DFT results

| Crystal | Symmetry | Case | Functional | Remark | Result | measured |
|---|---|---|---|---|---|---|
| AlB5N6 | Cm, monoclinic | substitutional C impurity at the N site (site 2 of 6), 1/18 substitution | r²SCAN+rVV10 | - | maximum local spin moment 0.271 μ_B | - |
| GaAl2P3 | P3m1, trigonal | (11-20) face, 7.7 Å slab | HSE06@PBE | - | valence band maximum below the vacuum level 6.11 eV | - |
| MgZnSi2O6 | Cm, monoclinic | - | PBEsol | - | electron effective mass m* 0.36 m0 | - |
| AlAs | Cmc21, orthorhombic | - | PBE0@PBE | - | calculated E_gap 3.02 eV | AlAs (F-43m): band gap = 2.17 eV (300 K) |
| SnGeHf2O6 | - | substitutional Zr impurity at the Hf site in a sheet, 1/6 substitution | r2SCAN | doubtful | conduction band minimum below the vacuum level 2.80 eV | - |
| BN | - | (110) film, thickness ~8 Å, Al replacing the outermost B atoms | PBEsol | - | valence band maximum below the vacuum level 2.84 eV | - |
| BiSbSeTe2 | C2/m, monoclinic | sheet, layer count 1 | BLYP+D3(BJ) | - | conduction band minimum below the vacuum level 4.05 eV | - |
| In2AlN3 | P3m1, trigonal | - | HSE06@PBE | - | calculated largest gap near E_F 1.237 eV; calculated energy separation between the highest filled and lowest empty states 1.237 eV | - |
| NaI | - | (110) film, with a thickness of about 11 Å | PBE+D3(BJ) | - | valence band maximum below the vacuum level 5.54 eV | - |
| chalcopyrite CuGaS2 | I-42d, tetragonal | - | HSEsol | - | calculated minimum direct energy gap 2.092 eV | band gap = 2.5 eV (10 K, free-exciton photoluminescence) |
| ordered Cd0.25Zn0.75S | Amm2, orthorhombic | (0 1 0) face, 9.3 Å slab | PBEsol | - | specific surface energy 1.39 J/m² | - |
| Hf2Zr3TiN6 | P3m1, trigonal | substitutional O impurity at the N site (site 6 of 6), 5.56% O substitution | PBEsol | - | unit cell dimension a 3.168 Å; c lattice constant 15.55 Å; average distance from the dopant site to its 6 nearest neighbors 2.324 Å; volumetric strain based on volume per atom 0.062 % | - |
| ZrTiSi4 | Pmmn | (010) surface, 7.2 Å film | PBEsol | doubtful | average DOS within approximately ±0.2 eV of the Fermi level 0.359 states/eV per atom | - |
| TaWO4 | Cmmm, orthorhombic | (1 0 0) face, 7.0 Å slab | PBE | - | specific surface energy 1.29 J/m² | - |
| ordered In1.5Ga0.5O3 | R3, rhombohedral | neutral In-site vacancy (site 2 of 3), calculated in a cell of 40 atoms | PBE | - | average nearest-neighbor outward relaxation at the defect site 0.181 Å; maximum host-atom displacement Δr_max 0.364 Å | - |
| SnTiO4 | P312 | - | B3LYP | - | calculated E_gap 5.29 eV | - |
| hexagonal Gd2O3 | - | (0001) face, 5.8 Å slab | PET-OMat-S+D3(BJ) (machine-learned potential) | - | specific surface energy 1.04 J/m² | - |
| Sc4MgZnS8 | F-43m, cubic | neutral S-site vacancy (next to 1 Mg and 3 Sc), calculated in a cell of 28 atoms | PBEsol | doubtful | cell spin magnetic moment 0.111 μ_B; maximum local spin moment 0.008 μ_B | - |
| Hf2SSe2Te | P3m1 | Cl substituting for S, under +1.2% of biaxial strain in the (0001) plane (on the ordered crystal's own axes), 1 in 4 | rSCAN | doubtful: it includes the strain energy of another functional's geometry | substitution energy 0.24 eV | - |
| ZnSe | P4/nmm, tetragonal | sheet, 2-layer slab | LDA | - | calculated minimum direct energy gap 1.810 eV | bulk ZnSe (zincblende, F-43m): band gap = 2.7 eV (298 K) |
| pyrite-type SiP2 | Pa-3, cubic | - | r2SCAN | doubtful: it includes the strain energy of another functional's geometry | formation energy from the elements -0.14 eV/atom | - |
| WAs2 | C2/m, monoclinic | (1 0 0) face, 12.0 Å slab | r2SCAN | - | workfunction 4.75 eV | - |
| SbBr3 | R-3 | sheet, 2 layers | PBE+D3(BJ) | - | valence band maximum below the vacuum level 6.63 eV | - |
| CSi3 | R3m | - | PBEsol | - | formation energy from the elements 0.26 eV/atom | - |